We ran PBE on Ga2PSb [R3m] ((0001) biaxial strain, ε = +1%) and found that its lattice strain Δd/d0 of the (0001) planes is -0.422 %.

When CdSe [P63/mmc] is calculated with PET-OMat-S (machine-learned potential), the B0 is 60 GPa. In the lab, CdSe (wurtzite, P63mc) shows a bulk modulus of 53 GPa.

We ran PBEsol on Sc3AlN4 [I4/mmm] ((001) biaxial strain, ε = +1%) and found that its lattice parameter a is 4.454 Å, its unit-cell edge length c is 8.655 Å, its ρ_calc is 4.213 g/cm³, its average distance from each atom to its closest neighbor is 2.138 Å, its minimum first-shell distance around N is 2.074 Å and its maximum first-shell N–neighbour separation r_max is 2.254 Å.

We ran WC on LuCoMnO4 [R3m] ((0001) biaxial strain, ε = -1.5%) (remark: doubtful) and found that its DOS within ~0.2 eV of EF is 0.296 states/eV per atom and its near-EF spin polarization is -76.47 %.

When an isolated sheet of GeBi2Te4 (+0.5% in-plane uniaxial strain perpendicular to the shortest lattice vector) is calculated with HSE06@PBE (remark: doubtful), the VBM depth below vacuum is 4.86 eV.

When moncheite (PtTe2) ((10-10) biaxial strain, ε = -1.5%) is calculated with PBE, the atomic volume is 25.4 Å³ per atom. Experimentally, unstrained PtTe2 (P-3m1) has a volume of 24.43 Å³/atom (diffraction).

We ran HSE06@PBE on Al3PAs2 [I-4m2] (uniaxially strained by -2.25% along [100]) and found that its calculated Eg^dir is 2.410 eV.

We ran SevenNet-0 (machine-learned potential) on TaNbN2 [P3m1] and found that its formation energy per atom is -0.79 eV per atom.

When Pb2HfTiO6 [Pmm2] (+2.4% equibiaxial strain in (001), other strain components zero) is calculated with PBE, the calculated Eg^dir is 2.297 eV.

We ran PBEsol on SiGe [I-4m2] (-2.4% biaxial strain in the (001) plane) (remark: doubtful) and found that its lowest optical phonon frequency at Γ (imaginary shown as negative) is 70.21 1/cm.

We ran GLLB-SC on In4GaP4As [Cm] ((001) biaxial strain, ε = +2%) and found that its hole eff. mass (directional harmonic avg.) is 0.159 m_e.

We ran PBE on Sn2CS2 [I4/mmm] (remark: doubtful: it includes the strain energy of another functional's geometry) and found that its formation energy per atom is 0.64 eV per atom.